Calculated properties

formula, space group, system, theory, V/N [Å³ per atom], observed
C₄SiTa₂Ti, P3m1, -2% biaxial strain in the (10-10) plane, MACE-MPA-0 (machine-learned potential), 12.6, -
ScNi5, P6/mmm, -, GGA-PBEsol, 12.3, volume = 12.34 Å³/atom (diffraction)
Ir₂Ti₂Zn, P4/mbm, -, GGA-PBEsol, 15.4, -
Y2PdAu3Ga4, P-4m2, -, HSE12s, 19.4, -
Mg₂PbSeTe₄Zn₂, Cm, -, r²SCAN, 30.8, -
MoSe₄Te₂V₂, P6̄m2, -, r2SCAN+rVV10, 23.0, -
CGe₃Pb₂, Cm, at 4 GPa, GGA-PBEsol, 22.4, -
Mn5Fe2Ni7, P4/mmm, -, GGA-PBEsol, 11.6, -
AlN₄ScY₂, C2/m, -1% uniaxial strain along [010], PET-MAD-S 1.6 (machine-learned potential), 12.2, -
Hf4Ag3AuCu16, P-43m, at 4.5 GPa, r²SCAN, 13.3, -
AsW, Pnma, +2% biaxial strain in the (001) plane, GGA-PBEsol, 16.3, -
CuFeGe, Cmcm, -, SevenNet-0 (machine-learned potential), 13.1, -
Ir₂TiVY, I4̄m2, -, TM, 18.4, -
In₂Ni₃Te₂, C2/m, +1% biaxial strain in the (100) plane, r²SCAN, 19.6, -
Nb3Mo3PbGe, R3, +2% uniaxial strain along [0001], PET-OMat-S (machine-learned potential), 17.4, -
Fe₃In, P6₃/mmc, spins parallel, rMS-RPBEl, 13.9, -
Co₅IrSc₆, Cmmm, +1.5% uniaxial strain along [001], GGA-PBEsol, 14.9, -
Al₃Cu₇Ru₂, I4̄m2, +1% biaxial strain in the (001) plane, GGA-PBEsol, 12.4, -
COTe, R3m, +1% uniaxial strain along [11-20], optB88-vdW, 27.0, -
B5AlP5As, P3m1, +1.5% uniaxial strain along [11-20], r²SCAN, 13.4, -
As₂Nb₃P₂Ta, C2, +3% biaxial strain in the (001) plane, r²SCAN, 17.5, -
Ge₃U, Pm3̄m, -, MACE-MPA-0 (machine-learned potential), 19.0, volume = 18.60 Å³/atom (diffraction)
CoFe₆Mn, Pmm2, -, GGA-PBEsol, 10.8, -
CuPt₇, Fm3̄m, +1% biaxial strain in the (001) plane, r²SCAN, 15.0, unstrained CuPt7 (Fm-3m): volume = 14.77 Å³/atom (diffraction)
HgTe, P3₂21, -1.2% uniaxial strain along [0001], r²SCAN, 32.6, unstrained HgTe (F-43m): volume = 33.85 Å³/atom (diffraction)
ScSi₂, Cmcm, -, r2SCAN+rVV10, 16.7, ScSi2 (P6/mmm): volume = 15.02 Å³/atom (diffraction)
B₄Mo, Immm, -, N12, 8.4, -
Ag4Mg5Tl, P4/mmm, +3% biaxial strain in the (001) plane, PET-OMat-S (machine-learned potential), 20.2, -
N₅Nb₄Ta, R3̄m, at 6 GPa, rev-vdW-DF2, 10.5, -
anti-B-sesquioxide-type Mg3N2, C2/m, -, GGA-PBEsol, 11.6, -
GeSe₂Sn, C2/m, -1% uniaxial strain along [0001], TM, 23.8, -
AsB₂P, P3m1, +2.4% biaxial strain in the (0001) plane, GFN1-xTB (tight binding), 13.1, -